When Sn3Si2GeN8 in Cm (at 2.5 GPa) is calculated with PBEsol (remark: without LO-TO splitting), the highest-frequency Γ mode without LO–TO splitting is 876 1/cm.
We ran SevenNet-l3i5 (machine-learned potential) on BaSbO3 in C2/m (remark: doubtful: the cell is unstable against strain in DFT) and found that its VRH shear modulus G is 38.68 GPa, its VRH Young's modulus is 104.5 GPa, its Poisson's ratio (Hill) is 0.351, its polycrystalline longitudinal elastic wave velocity vl is 5.106 km/s, its transverse wave speed cT in a polycrystalline solid is 2.446 km/s and its elastic Debye temperature θD is 326.5 K.
When Eu2BiSb2 in Immm, no. 71 (under uniaxial strain of +2% in the [010] direction) is calculated with PET-OMat-S (machine-learned potential), the mean atomic volume is 32.3 Å3/atom.
When CaPt4Ag in F-43m, no. 216 is calculated with PBEsol, the softest optical mode frequency at q = 0 (negative if unstable) is 58.83 1/cm.
We ran optB86b-vdW on Sr3SnSe in Pm-3m, no. 221 and found that its mean atomic volume is 38.4 Å3/atom.
We ran rev-vdW-DF2 on P in P42/mnm and found that its total-energy difference E − E_Pa-3 is -404.8 meV/atom.
When TiMoNi4Ag2 in P-4m2 is calculated with PBEsol, the net magnetization is 0.43 μB per atom.
When La2AsN in P4/mmm, no. 123 is calculated with SevenNet-0 (machine-learned potential), the formation energy is -1.16 eV atom⁻¹.
We ran SevenNet-l3i5 (machine-learned potential) on MoPd5 in P-62m, no. 189 and found that its c44 is 40.29 GPa, its Poisson's ratio (Hill) is 0.381, its polycrystalline longitudinal elastic wave velocity vl is 4.535 km/s, its transverse wave speed cT in a polycrystalline solid is 1.988 km/s and its elastic Debye temperature θD is 269.6 K.
We ran WC on CuLaPd in P-62m, no. 189 and found that its DOS near EF (about ±0.2 eV) is 0.531 states/eV per atom.
We ran OFR2 on TaCoIrAl5 in P1 and found that its DOS near EF (about ±0.4 eV) is 0.466 states/eV per atom.
We ran PBEsol on TiMnIrCu in P42/mmc, no. 131 and found that its formation energy is -0.33 eV atom⁻¹.
When Au2GaAsSe4 in I-4, no. 82 is calculated with SCAN+rVV10, the median energy of optical transitions is 2.116 eV.
We ran r2SCAN-L on C10H4Br4N2 in Cc and found that its calculated band gap is 3.24 eV.
We ran HSE06+D3(BJ) on 1T-SiTe2 (under uniaxial strain of +1.2% in the [1-100] direction) (remark: doubtful: the k-mesh, or the interpolation on it, may be too coarse) and found that its DOS near EF (about ±0.2 eV) is 0.311 states/eV per atom.
When Co2NiSn in P4/mmm, no. 123 is calculated with PBEsol (remark: doubtful: it relaxed to a cell whose proportions differ from the given one's by over 8%), the c12 is 163.8 GPa, the c13 is 155.9 GPa, the c33 is 258.6 GPa, the c44 is 119.8 GPa, the maximum site-projected spin moment is 1.027 μ_B and the Poisson's ratio (Hill) is 0.312.
When CrPt12Zn3 in P4/mmm, no. 123 ((001) biaxial strain, ε = -1.5%) is calculated with r2SCAN, the calculated band gap is 0.00 eV.
When urea (CH4N2O) in P-421m (at 4 GPa) is calculated with G0W0+BSE, the Eb (lowest direct exciton) is 2.166 eV, the EX (lowest bright state) is 7.191 eV and the n(589 nm) with excitonic effects is 1.672. In the lab, CH4N2O (P-421m) at ambient pressure shows a refractive index of 1.484 (at 589 nm, in the basal plane, mineralogical optical data).
When CaPdPb4 in Cmcm is calculated with PET-OMat-S (machine-learned potential), the VRH shear modulus G is 7.76 GPa, the VRH Young's modulus is 21.93 GPa, the Poisson's ratio (Hill) is 0.412, the polycrystalline longitudinal elastic wave velocity vl is 2.345 km/s, the transverse wave speed cT in a polycrystalline solid is 0.907 km/s and the elastic Debye temperature θD is 100.1 K.
We ran PBEsol on SiO2 in P21/c (-3% biaxial strain in the (001) plane) and found that its mean atomic volume is 15.5 Å3/atom. In experiments on unstrained SiO2 (P3121), the volume is 12.58 Å³/atom (diffraction).
We ran r2SCAN on B20 NiSi and found that its a is 4.465 Å, its mass density is 6.476 g/cc, its ⟨dNN⟩ is 2.334 Å, its smallest first-neighbour distance of nickel is 2.334 Å and its maximum distance from Ni to its first-shell neighbors is 2.420 Å. As measured, NiSi (orthorhombic, Pnma) has a density of 5.92 g/cm³ (theoretical density).
When a nanosheet of Pb2SeTe is calculated with LDA (remark: doubtful), the orientationally averaged effective hole mass (harmonic average) is 0.128 m0.
We ran r2SCAN on Li2TlCl5 in I4mm, no. 107 and found that its electron band mass is 0.53 m0.
We ran r2SCAN on Sc2ZrIn in P4/mmm and found that its formation energy is -0.31 eV atom⁻¹.
We ran PET-OMat-S (machine-learned potential) on Hf4AuGeC2 in P-6m2, no. 187 ((0001) biaxial strain, ε = -3%) and found that its energy relative to the unstrained structure is 25.12 meV/atom and its average of the two in-plane principal stresses (tension taken as positive) is -8.404 GPa.
When Mn2CoS2O4 in Cm, no. 8 (under uniaxial strain of +0.8% in the [010] direction) is calculated with HSE06, the calculated band gap is 0.00 eV.
When Mg5ZnSSe5 in R3, no. 146 is calculated with r2SCAN, the orientationally averaged effective hole mass (harmonic average) is 0.582 m0.
When HfZr4Zn5 in P4/mmm, no. 123 is calculated with HSE06, the DOS near EF (about ±0.2 eV) is 0.196 states/eV per atom, the VRH shear modulus G is 56.61 GPa, the VRH Young's modulus is 145.4 GPa, the c11 is 153.9 GPa, the c12 is 90.22 GPa and the c13 is 92.63 GPa.
When RuAu7 in Fm-3m, no. 225 (with the lattice vectors of RuIr7) is calculated with r2SCAN, the net magnetization is 0.00 μB per atom.
We ran rev-vdW-DF2 on Zn2Ga2S2Se3 in P-3m1, no. 164 and found that its mean atomic volume is 21.5 Å3/atom.
We ran r2SCAN+D3(BJ) on HfPt2Se3Te3 in P3m1, no. 156 and found that its a is 3.846 Å, its c-axis lattice parameter is 17.24 Å, its mass density is 8.938 g/cc and its ⟨dNN⟩ is 2.661 Å.
When MnP-type RuP (under 8 GPa pressure) is calculated with PET-OMat-S (machine-learned potential), the mean atomic volume is 13.1 Å3/atom.